DFT results

compound & symmetry & case & theory & remark & result & observed \\
\hline
Zn2NiH4 & Cmmm & - & r2SCAN & - & calculated band gap 0.00 eV & - \\
MgCdZn2S4 & P3m1 & -3% uniaxial strain along [0001] & MACE-MPA-0 (machine-learned potential) & - & volume 22.1 Å³ per atom & - \\
Ga2Al2Sb3P & P3m1 & -1.5% biaxial strain in the (0001) plane & PET-OMat-S (machine-learned potential) & - & energy relative to the unstrained cell 4.758 meV/atom; mean in-plane stress, positive in tension -1.877 GPa & - \\
YScO3 & R-3c & - & SevenNet-l3i5 (machine-learned potential) & - & volume 12.8 Å³ per atom & - \\
Si2GeSn & P3m1 & - & LDA & - & volume 23.5 Å³ per atom & - \\
CoPt2Ni & Cmmm & - & PBEsol & not the ground state & energy of formation -0.06 eV per atom & - \\
CsW3O9 & P6/mmm & - & PBEsol & - & volume 14.0 Å³ per atom & - \\
TiNbCN & P4/mmm & - & r2SCAN & - & density 6.636 g/cm³; mean distance to the nearest neighbour 2.182 Å; lattice constant a 3.086 Å; lattice constant c 4.381 Å; mean distance from the Ti site to its 6 nearest neighbours 2.185 Å & - \\
MgHfTiO5 & Amm2 & uniaxial strain ∥ [001]: -3.6% & SevenNet-0 (machine-learned potential) & - & energy relative to the unstrained cell 9.323 meV/atom; uniaxial stress, positive in tension -6.413 GPa & - \\
In6P3AsSb2 & Pm & - & SevenNet-0 (machine-learned potential) & - & lowest optical phonon at the zone centre (negative if imaginary) 33.30 cm⁻¹ & - \\
CdMgSSe & P3m1 & +1.5% (11-20) biaxial strain, out-of-plane dimension fixed & B3LYP & - & calculated band gap 2.47 eV & - \\
RuNiCu & P3m1 & - & PBEsol & doubtful: it includes the strain energy of another functional's geometry & energy of formation 0.19 eV per atom & - \\
Mo2S3Se & - & 2D sheet & PBEsol & - & calculated smallest direct gap 1.712 eV & - \\
ZrTiS4 & R-3m & - & PET-OMat-S (machine-learned potential) & - & energy of formation -1.09 eV per atom & - \\
vacancy-ordered double perovskite cesium chlorostannate & Fm-3m & - & optB88-vdW & doubtful & hole mass (harmonic mean over directions) 1.618 m_e & - \\
Pd2Si & P63/mmc & at 3 GPa & PET-OMat-S (machine-learned potential) & - & volume 14.2 Å³ per atom & Pd2Si (P-62m) at ambient pressure: volume = 13.94 Å³/atom (diffraction) \\
γ-phosphorus(V) nitride & - & - & PBEsol & without LO-TO splitting & top optical phonon 1164 cm⁻¹ & - \\
Nb2CN & C2/m & uniaxial strain ∥ [100]: +3% & r2SCAN & - & density of states within about 0.4 eV of the Fermi level 0.332 states/eV per atom; energy relative to the unstrained cell 13.67 meV/atom; uniaxial stress, positive in tension 12.54 GPa & - \\
AuSn8Sb & C222 & - & SevenNet-l3i5 (machine-learned potential) & - & volume 28.2 Å³ per atom & - \\
beta-TaNO & P21/c & - & PBEsol & doubtful & hole mass (harmonic mean over directions) 1.206 m_e & - \\
HfNbSi2O8 & P2 & uniaxial strain ∥ [100]: -3.6%, transverse dimensions constant & PBEsol & doubtful: the average over energy may be far from the value at the Fermi level itself, and can even change the other way & density of states within about 0.4 eV of the Fermi level 0.304 states/eV per atom & - \\
In8NAs4Sb3 & P3m1 & - & LDA & - & density of states within about 0.4 eV of the Fermi level 0.119 states/eV per atom & - \\
NiZnInSn & P3m1 & - & LDA & - & density of states within about 0.2 eV of the Fermi level 0.466 states/eV per atom; mean Fermi velocity 7.780 10⁵ m/s & - \\
NbSe2 (niobium(IV) selenide) & - & 2D sheet & AM05 & - & lowest optical phonon at the zone centre (negative if imaginary) 125.8 cm⁻¹ & - \\
Ge2STe & P4/mmm & P = 3 GPa & PBE & - & calculated band gap 0.00 eV & - \\
SrCaSTe & R3m & - & revTPSS & - & volume 29.8 Å³ per atom & - \\
Sn2NBr & - & 2D sheet & HSE06 & - & ionization potential 5.45 eV & - \\
AgCu2Al3 & P4/mmm & - & revPBE & - & density of states within about 0.2 eV of the Fermi level 0.339 states/eV per atom & - \\
hexagonal Laves phase HfFe2 & - & - & LDA & - & density of states within about 0.4 eV of the Fermi level 1.104 states/eV per atom; spin polarisation near the Fermi level -8.17 %; largest spin moment on one atom 1.578 μB & - \\
NiBr2 & R-3m & - & r2SCAN & - & largest spin moment on one atom 1.489 μB & ordered moment = 2 μB (for Ni) \\
ilmenite NaBiO3 & R-3 & +5.4% shear strain between [11-20] and [1-100] & PBEsol & - & mean distance to the nearest neighbour 2.152 Å; shortest distance from Bi to its first shell of neighbours 2.097 Å; longest distance from Bi to its first shell of neighbours 2.178 Å & - \\
SnGePb6 & P-42m & P = 6 GPa & PBE & - & density of states within about 0.2 eV of the Fermi level 0.153 states/eV per atom & - \\